Computed values

Q: What does r2SCAN give for NaB2PO6 (P2_1, #4)?
A: The cell volume per atom is 9.7 Å^3/atom.

Task: estimate the r2SCAN result for the cesium titanium telluride CsTi2Te3 (P4/mmm, #123).
Answer: enthalpy of formation -0.71 eV atom⁻¹

Task: estimate the r2SCAN+rVV10 result for Mg2HgZnPo4 (I-42m, #121).
Answer: modulus of elasticity in shear 12 GPa and modulus of elasticity in tension 33 GPa

Task: estimate the PBE result for the La-Gd-Cu compound LaGdCu7 (Cmc2_1, #36).
Answer: incompressibility 90 GPa

Task: estimate the r2SCAN result for NiAs-type CoS (P63/mmc).
Answer: maximum atomic magnetic moment μ_max 1.31 μB, spontaneous magnetization 0.00 T, Fermi-level spin polarization magnitude 0.0 % and ferromagnetic stabilization energy relative to the lowest competing magnetic order -28 meV per magnetic atom

Q: What does r2SCAN give for the sodium copper molybdenum chloride NaCu2Mo2Cl9 (P-6, #174)?
A: The enthalpy of formation is -1.12 eV atom⁻¹.

Task: estimate the PBE result for vacancy-ordered double perovskite rubidium hexachlorozirconate (Fm-3m, #225).
Answer: calculated band gap Eg 3.63 eV

Q: What does r2SCAN give for KHSO4 (P212121)?
A: The enthalpy of formation is -1.65 eV atom⁻¹.
Experiment gives KHSO4 (Pbca) a formation enthalpy of -1158 kJ/mol (298.15 K).

Task: estimate the r2SCAN+rVV10 result for the potassium thorium selenide KTh2Se6 (Immm, #71).
Answer: ρ 6.34 g/cm³, cohesive energy of the solid 5.01 eV atom⁻¹ and DOS at the Fermi level 0.08 per eV per atom

Task: estimate the r2SCAN result for CaCoIr (Imma).
Answer: ρ 9.54 g/cm³, E_compound − E_competing phases 36 meV atom⁻¹, cohesive energy of the solid 4.91 eV atom⁻¹ and DOS at the Fermi level 0.57 per eV per atom

Q: What does HSE06 give for ordered In0.2Al0.8P (R3m, #160)?
A: The calculated direct band gap is 2.81 eV.

Q: What does r2SCAN+rVV10 give for PtTh2OCl (P-3m1, #164)?
A: The net magnetic moment μ is 0.12 μB/atom.

Task: estimate the r2SCAN result for the europium chromium oxide Eu2CrO4 (I4/mmm, #139).
Answer: ρ 7.87 g/cm³, E_compound − E_competing phases -60 meV atom⁻¹, cohesive energy of the solid 5.76 eV atom⁻¹ and DOS at the Fermi level 1.32 per eV per atom

Q: What does r2SCAN give for the Mg-Hf-Os-Sn compound MgHfOsSn (F-43m, #216)?
A: The cell volume per atom is 17.6 Å^3/atom.

Task: estimate the r2SCAN+rVV10 result for TlC7F (P3, #143).
Answer: enthalpy of formation -0.39 eV atom⁻¹

Task: estimate the r2SCAN+U+rVV10 result for monoclinic chromium(III) chloride.
Answer: cell volume per atom 22.3 Å^3/atom
Experimentally, CrCl3 (P3212) has a volume of 22.60 Å³/atom (diffraction).